Calculated properties

When La2ZnTiO6 (space group P21/c) is calculated with Boltzmann equation in r²SCAN, the proportion of κL due to wave-like phonon tunnelling at room temperature (Boltzmann equation, r2SCAN) is 16.10 %, the max/min LTC anisotropy at room temperature (DFT-r2SCAN + BTE) is 1.35, the smallest eigenvalue of the κL tensor at room temperature (r2SCAN-BTE) is 2.66 W/m·K, the ⟨Γ/ω⟩ (phonon BTE, r2SCAN, 300 K) is 3.80 % and the mean phonon thermal conductivity at room temperature calculated with the r2SCAN functional is 3.16 W/m·K.
We ran Boltzmann equation in r²SCAN+D4 on γ-GaSe and found that its proportion of κL due to wave-like phonon tunnelling at room temperature (Boltzmann equation, r2SCAN) is 0.17 %, its average lattice thermal conductivity at room temperature (r2SCAN+rVV10) is 18.3 W/m·K, its ⟨Γ/ω⟩ (phonon BTE, r2SCAN, 300 K) is 0.68 %, its smallest eigenvalue of the κL tensor at room temperature (r2SCAN-BTE) is 1.77 W/m·K and its max/min LTC anisotropy at room temperature (DFT-r2SCAN + BTE) is 15.09. In the lab, GaSe (P-6m2) shows a thermal conductivity of 16.2 W/(m K) (single crystal, in the basal plane, 300 K, read from curves of Guseinov & Rasulov 1966).
When Zn2Sn2As3P (space group C2) is calculated with Boltzmann equation in r²SCAN+rVV10, the proportion of κL due to wave-like phonon tunnelling at room temperature (Boltzmann equation, r2SCAN) is 0.54 %, the max/min LTC anisotropy at room temperature (DFT-r2SCAN + BTE) is 1.11, the smallest eigenvalue of the κL tensor at room temperature (r2SCAN-BTE) is 17.53 W/m·K, the ⟨Γ/ω⟩ (phonon BTE, r2SCAN, 300 K) is 1.05 % and the average lattice thermal conductivity at room temperature (r2SCAN+rVV10) is 18.6 W/m·K. Experimentally, ZnSnP0.5As1.5 (alloy, I-42d) has a thermal conductivity of 2.8 W/(m K) (300 K, flash thermal diffusivity).
We ran Boltzmann equation in r²SCAN on TbSF (space group P4/nmm) and found that its proportion of κL due to wave-like phonon tunnelling at room temperature (Boltzmann equation, r2SCAN) is 3.66 %, its max/min LTC anisotropy at room temperature (DFT-r2SCAN + BTE) is 1.24, its smallest eigenvalue of the κL tensor at room temperature (r2SCAN-BTE) is 4.57 W/m·K, its ⟨Γ/ω⟩ (phonon BTE, r2SCAN, 300 K) is 2.37 % and its mean phonon thermal conductivity at room temperature calculated with the r2SCAN functional is 5.29 W/m·K.
We ran Boltzmann equation in r²SCAN+D4 on monoclinic Ge₂SiP₃ (space group C2/m) and found that its proportion of κL due to wave-like phonon tunnelling at room temperature (Boltzmann equation, r2SCAN) is 0.00 %, its orientation-averaged phonon thermal conductivity at room temperature from r²SCAN Boltzmann transport calculations is 29.34 W/m·K, its mean relative phonon linewidth at room temperature (dispersion-corrected r2SCAN) is 0.3 %, its smallest eigenvalue of the κL tensor at room temperature (r2SCAN-BTE) is 2.46 W/m·K and its maximum-to-minimum directional phonon thermal conductivity ratio at room temperature from vdW-corrected r²SCAN is 25.2.
When HfSi2O6 (space group C2/c) is calculated with Boltzmann equation in r²SCAN, the proportion of κL due to wave-like phonon tunnelling at room temperature (Boltzmann equation, r2SCAN) is 2.81 %, the max/min LTC anisotropy at room temperature (DFT-r2SCAN + BTE) is 1.60, the smallest eigenvalue of the κL tensor at room temperature (r2SCAN-BTE) is 8.45 W/m·K, the ⟨Γ/ω⟩ (phonon BTE, r2SCAN, 300 K) is 1.11 % and the mean phonon thermal conductivity at room temperature calculated with the r2SCAN functional is 10.4 W/m·K.
When Cd2SnGeP4 (space group I-4) is calculated with Boltzmann equation in r²SCAN, the proportion of κL due to wave-like phonon tunnelling at room temperature (Boltzmann equation, r2SCAN) is 0.38 %, the max/min LTC anisotropy at room temperature (DFT-r2SCAN + BTE) is 1.08, the smallest eigenvalue of the κL tensor at room temperature (r2SCAN-BTE) is 12.96 W/m·K, the ⟨Γ/ω⟩ (phonon BTE, r2SCAN, 300 K) is 0.57 % and the mean phonon thermal conductivity at room temperature calculated with the r2SCAN functional is 13.6 W/m·K.
When rhombohedral CaGa₂N₂ (space group R3̄m) is calculated with Boltzmann equation in r²SCAN, the proportion of κL due to wave-like phonon tunnelling at room temperature (Boltzmann equation, r2SCAN) is 0.73 %, the max/min LTC anisotropy at room temperature (DFT-r2SCAN + BTE) is 1.13, the smallest eigenvalue of the κL tensor at room temperature (r2SCAN-BTE) is 20.64 W/m·K, the ⟨Γ/ω⟩ (phonon BTE, r2SCAN, 300 K) is 1.22 % and the orientation-averaged phonon thermal conductivity at room temperature from r²SCAN Boltzmann transport calculations is 22.48 W/m·K.
When monoclinic Sr₃Al₂As₄ (space group C2/c) is calculated with Boltzmann equation in r²SCAN, the proportion of κL due to wave-like phonon tunnelling at room temperature (Boltzmann equation, r2SCAN) is 10.00 %, the max/min LTC anisotropy at room temperature (DFT-r2SCAN + BTE) is 1.31, the smallest eigenvalue of the κL tensor at room temperature (r2SCAN-BTE) is 1.48 W/m·K, the mode-averaged phonon linewidth normalized by frequency at room temperature with the r2SCAN meta-GGA is 1.4 % and the orientation-averaged phonon thermal conductivity at room temperature from r²SCAN Boltzmann transport calculations is 1.78 W/m·K.
We ran Boltzmann equation in r²SCAN+rVV10 on half-Heusler TiPtGe (space group F-43m) and found that its proportion of κL due to wave-like phonon tunnelling at room temperature (Boltzmann equation, r2SCAN) is 0.85 %, its max/min LTC anisotropy at room temperature (DFT-r2SCAN + BTE) is 1.00, its smallest eigenvalue of the κL tensor at room temperature (r2SCAN-BTE) is 28.87 W/m·K, its ⟨Γ/ω⟩ (phonon BTE, r2SCAN, 300 K) is 0.40 %, its orientation-averaged phonon thermal conductivity at room temperature from r²SCAN Boltzmann transport calculations is 28.87 W/m·K and its r²SCAN+rVV10 κl,avg at room temperature and grain size d = 20 nm is 5.517 W/m·K.
We ran Boltzmann equation in r²SCAN on ilmenite CdSnO₃ (space group R3̄) and found that its proportion of κL due to wave-like phonon tunnelling at room temperature (Boltzmann equation, r2SCAN) is 2.85 %, its max/min LTC anisotropy at room temperature (DFT-r2SCAN + BTE) is 1.46, its smallest eigenvalue of the κL tensor at room temperature (r2SCAN-BTE) is 6.38 W/m·K, its ⟨Γ/ω⟩ (phonon BTE, r2SCAN, 300 K) is 1.71 % and its mean phonon thermal conductivity at room temperature calculated with the r2SCAN functional is 8.32 W/m·K.
We ran Boltzmann equation in r²SCAN on tetragonal ZnBeO₂ (space group I4̄2d) and found that its proportion of κL due to wave-like phonon tunnelling at room temperature (Boltzmann equation, r2SCAN) is 1.14 %, its max/min LTC anisotropy at room temperature (DFT-r2SCAN + BTE) is 1.20, its smallest eigenvalue of the κL tensor at room temperature (r2SCAN-BTE) is 23.44 W/m·K, its mode-averaged phonon linewidth normalized by frequency at room temperature with the r2SCAN meta-GGA is 0.9 % and its mean phonon thermal conductivity at room temperature calculated with the r2SCAN functional is 26.59 W/m·K.
When orthorhombic K₂MnSe₂ (space group Ibam) is calculated with Boltzmann equation in r²SCAN, the proportion of κL due to wave-like phonon tunnelling at room temperature (Boltzmann equation, r2SCAN) is 10.00 % and the mode-averaged phonon linewidth normalized by frequency at room temperature with the r2SCAN meta-GGA is 3.2 %.
We ran Boltzmann equation in r²SCAN on orthorhombic Cu₂SnSe₂S (space group Cmc2₁) and found that its proportion of κL due to wave-like phonon tunnelling at room temperature (Boltzmann equation, r2SCAN) is 2.26 % and its mode-averaged phonon linewidth normalized by frequency at room temperature with the r2SCAN meta-GGA is 3.5 %.
When Ru2SeS3 (space group P21) is calculated with Boltzmann equation in r²SCAN+rVV10, the proportion of κL due to wave-like phonon tunnelling at room temperature (Boltzmann equation, r2SCAN) is 0.64 %, the max/min LTC anisotropy at room temperature (DFT-r2SCAN + BTE) is 1.12, the smallest eigenvalue of the κL tensor at room temperature (r2SCAN-BTE) is 21.04 W/m·K, the ⟨Γ/ω⟩ (phonon BTE, r2SCAN, 300 K) is 0.34 % and the orientation-averaged phonon thermal conductivity at room temperature from r²SCAN Boltzmann transport calculations is 22.48 W/m·K.
We ran Boltzmann equation in r²SCAN on hexagonal ScGaO₃ (space group P6₃cm) and found that its proportion of κL due to wave-like phonon tunnelling at room temperature (Boltzmann equation, r2SCAN) is 6.24 %, its max/min LTC anisotropy at room temperature (DFT-r2SCAN + BTE) is 1.04, its smallest eigenvalue of the κL tensor at room temperature (r2SCAN-BTE) is 12.85 W/m·K, its ⟨Γ/ω⟩ (phonon BTE, r2SCAN, 300 K) is 1.74 % and its mean phonon thermal conductivity at room temperature calculated with the r2SCAN functional is 13.0 W/m·K.